Calculated properties

Ti6CuRu2Zn3 (Cmmm) / HSEsol / V/N 14.4 Å^3/atom
tetragonal Sn₂Cu₂Zr (I4/mmm) / OFR2 / V/N 18.6 Å^3/atom
monoclinic NbLa₂KO₆ (C2/m), biaxial ε_∥ = +3%, (010) plane / HSE06 hybrid DFT / V/N 16.5 Å^3/atom
HfSn3Zr4N2 (Fmmm) / r2SCAN meta-GGA / V/N 19.5 Å^3/atom
tetragonal AlNi₄Ru₂Ge₅ (I4/mmm) / r2SCAN meta-GGA / V/N 12.7 Å^3/atom
monoclinic cuprous aluminum tetrachloride (CuAlCl₄) (C2) / DFT (PBEsol) (remark: doubtful: it relaxed to a cell whose proportions differ from the given one's by over 8%) / V/N 24.4 Å^3/atom; vs observed: CuAlCl4 (Pna21): volume = 25.06 Å³/atom (293 K, diffraction)
cubic AlSrF₆ (Fm3̄m) / mBEEF / V/N 18.7 Å^3/atom
monoclinic Pd₂K₄TeSe₃ (Cm) / r2SCAN meta-GGA / V/N 28.6 Å^3/atom
hexagonal RuNbZrC (P6̄m2) / PET-MAD-S 1.6 (machine-learned potential) / V/N 14.7 Å^3/atom
Pd6CuAu2Zn3 (Cmmm), at 20 GPa / DFT (PBEsol) / V/N 13.1 Å^3/atom
monoclinic silver tetrachloroaurate (AgAuCl₄) (C2/c), biaxial ε_∥ = -2%, (001) plane / PET-OMAD-S+D3(BJ) (machine-learned potential) / V/N 21.9 Å^3/atom; vs observed: unstrained AgAuCl4 (C2/c): volume = 24.88 Å³/atom (diffraction)
CsCl-type RuV / r2SCAN meta-GGA / V/N 13.3 Å^3/atom; vs observed: volume = 13.37 Å³/atom (diffraction)
orthorhombic Mo₃Nb (Immm), P = 8 GPa / DFT (PBEsol) / V/N 15.3 Å^3/atom
cubic Li₃SbSe₄ (P4̄3m) / DFT (PBEsol) / V/N 31.3 Å^3/atom
triclinic BiTeS (P1) / PET-OMAD-S (machine-learned potential) / V/N 30.7 Å^3/atom
cubic TiY₃O (Pm3̄m) / DFT (PBEsol) / V/N 21.0 Å^3/atom
Ga2GeTe (I-42d), +1% biaxial strain in the (001) plane / optPBE-vdW / V/N 28.4 Å^3/atom
orthorhombic Ir₂AsPO₈ (Imm2) / DFT (PBEsol) (remark: doubtful) / V/N 9.9 Å^3/atom
rhombohedral LiNa₅O₆ (R32) / r²SCAN+D3(BJ)-ATM / V/N 11.8 Å^3/atom
tetragonal ordered Ga₀.₅Al₀.₅N (P4/mmm) / r2SCAN meta-GGA / V/N 8.8 Å^3/atom
orthorhombic Pd₆Ti₂ZrMg₃ (Immm) / DFT (PBEsol) / V/N 15.9 Å^3/atom
CdZn4O5 (R3m), +2% biaxial strain in the (0001) plane / r²SCAN+rVV10 / V/N 12.7 Å^3/atom
trigonal Al₃P₂As (P3m1), P = 1 GPa / r2SCAN meta-GGA / V/N 21.0 Å^3/atom
orthorhombic zirconium disulfide (ZrS₂) (Pbca) / r2SCAN meta-GGA / V/N 20.1 Å^3/atom
LiAg3Ge2O6 (P21) / DFT (PBEsol) / V/N 13.3 Å^3/atom
trigonal ordered Cd₀.₆₂₅Hg₀.₃₇₅S (P3m1) / r2SCAN meta-GGA / V/N 25.6 Å^3/atom
tetragonal magnesium acetylide (MgC₂) (P4₂/mnm) / optB88-vdW / V/N 13.0 Å^3/atom
2H-niobium diselenide / DFT-LDA / V/N 20.9 Å^3/atom; vs observed: volume = 21.44 Å³/atom (diffraction)
zinc blende ZnSe / DFT-LDA / V/N 21.5 Å^3/atom; vs observed: volume = 22.76 Å³/atom (diffraction)
tetragonal ZnAgZr₂ (P4/mmm) / DFT (PBEsol) / V/N 18.5 Å^3/atom
cubic GaInCa₆O₂ (Fm3̄m), P = 1 GPa / MACE-MPA-0 (machine-learned potential) / V/N 22.6 Å^3/atom
monoclinic Al₄SiGe₃P₄ (Cm), biaxial ε_∥ = +2%, (001) plane / DFT (PBEsol) / V/N 21.7 Å^3/atom